WMo2Tc3Al (P4/nmm)
functional: r²SCAN
net magnetic moment: 0.00 μB per atom

tetragonal Ga2Cu2Ba(001) slab (I4/mmm, #139)
functional: r²SCAN
work function: 1.39 eV

GaZr2C MAX phase
functional: r²SCAN
root-mean-square Fermi velocity: 5.74 10⁵ m/s
plasma frequency along a: 4.62 eV
plasma frequency along b: 4.62 eV
plasma frequency along c: 1.85 eV

tetragonal AgBS2 (I-42d, #122)
functional: HSE06
computed band gap: 3.01 eV

CsFeF6 (R-3), wavelength: 193
functional: HSE06 with independent particles
absorption coefficient at 193 nm on HSE06's bands: 64.04 per μm
electronic permittivity by independent particles on HSE06's bands: 2.91
Abbe number on HSE06's bands: 16.2

monoclinic CaP2N4 (P21, #4)
functional: r²SCAN
shear modulus: 105 GPa
Young's modulus: 254 GPa

tetragonal NiFe2(103) slab (I4/mmm, #139)
functional: r²SCAN
work function: 4.71 eV

Ag2BeGeTe4 (I-4), (101) surface
functional: r2SCAN+rVV10
remark: may be polar
surface energy: 0.48 J/m²

tetragonal CdHgTe2 (I-42d, #122), temperature: 300, mass of: Hg, mass: 112.4
functional: Boltzmann equation in r2SCAN+rVV10, with Hg's mass set to 112.4
share of the lattice thermal conductivity that is tunnelling between modes at 300 K by the Boltzmann equation in r2SCAN, with one element's mass changed: 13.00 %
share of the heat-carrying phonons' scattering that is by four-phonon collisions at 300 K by the Boltzmann equation in r2SCAN, with one element's mass changed: 42.0 %
free path beyond which half of the heat is carried at 300 K by the Boltzmann equation in r2SCAN, with one element's mass changed: 14.8 nm
lattice thermal conductivity along a at 300 K by the Boltzmann equation in r2SCAN, with one element's mass changed: 0.97 W/(m K)
lattice thermal conductivity along b at 300 K by the Boltzmann equation in r2SCAN, with one element's mass changed: 0.97 W/(m K)
lattice thermal conductivity along c at 300 K by the Boltzmann equation in r2SCAN, with one element's mass changed: 1.03 W/(m K)

orthorhombic lanthanum titanium trioxide (Pnma, #62), u: 7.0, double counting: following, bands: r2scan, kelvin: 600, wavelength: 633
functional: r2SCAN+DMFT at 600 K with U = 7 eV and no U on the anions
remark: as a metal, which may be false
paramagnet's gap in DMFT's optics: 0.0 eV
reflectance at 633 nm by DMFT: 13 %
absorption coefficient at 633 nm by DMFT: 10.0 per μm
weight of the conductivity under 0.5 eV by DMFT, as a share of the bands': 33 %
solar absorptance of a metal's flat surface by DMFT: 83 %
daylight transmittance of a metal's 10 nm film by DMFT: 82 %
measured: LaTiO3 (Pnma): band gap 0.2 eV (300 K, optical conductivity)

hexagonal Co3Pb2BaGe3O12 (P63, #173)
functional: r2SCAN+U
remark: the magnetic order is undecided
net magnetic moment: 0.00 μB per atom

rhombohedral thallium indium ditelluride (R3m, #160)
functional: r2SCAN+rVV10
net magnetic moment: 0.00 μB per atom